Computed values

compound	space group	system	theory	remark	result	measured
iron(II) oxide	Fm3̄m	under biaxial strain of +2.4% in the (111) plane, other dimensions fixed	DFT (LDA)	-	DOS within ~0.2 eV of E_F 0.621 states/eV per atom; average electron speed at the Fermi level 3.123 10⁵ m/s; spin polarisation near the Fermi level -99.79 %; highest spin moment of any atom 3.688 Bohr magnetons; E_strain 15.81 meV per atom; direction-averaged in-plane stress σ_ip (positive for tension) 10.79 GPa	FeO (Fm-3m): ordered moment = 4.03 μB (for Fe, for the composition Fe₀.₉₉O, at 8 K, by neutron diffraction, on a powder)
T2-MgAl2C2	P-3m1	-0.8% biaxial strain in the (11-20) plane	PET-OMat-S (machine-learned potential)	-	average volume per atom 11.4 Å³/atom	unstrained MgAl2C2 (P-3m1): volume = 11.49 Å³/atom (298 K, diffraction)
Zn₂NBr	P3m1	in the Zn₂NI lattice	vdW-DF-cx	-	calculated bandgap energy 0.26 eV	unstrained Zn2NBr (Pna21): band gap = 3.28 eV
In₂GaAl₃N₆	Cm	(001) in-plane biaxial strain of -3.6%	DFT-PBE	-	average electron effective mass 0.21 m_e	-
K5NaS3	P-62m	-	DFT-PBEsol	doubtful	directional harmonic mean hole mass ⟨1/m_h*⟩⁻¹ 0.839 m_e	-
Ag₂Cu₃InSn₂	Pm	ε = +2% along [010], all other strain components zero	DFT-PBE	-	DOS within ~0.2 eV of E_F 0.321 states/eV per atom; E_strain 2.146 meV per atom; tension-positive uniaxial stress 1.919 GPa	-
B2 lithium auride	-	shear strain of +3% between the [001] and [110] directions	AM05	-	DOS within ~0.2 eV of E_F 0.251 states/eV per atom; E_strain 2.198 meV per atom; shearing stress (τ) 1.521 GPa	-
Ag₂CuSn	Pm	+0.8% axial strain in the [010] direction	DFT-PBE	-	distance from Ag to its farthest first-shell neighbor 3.260 angstrom; average strain perpendicular to the loading direction -0.329 %	-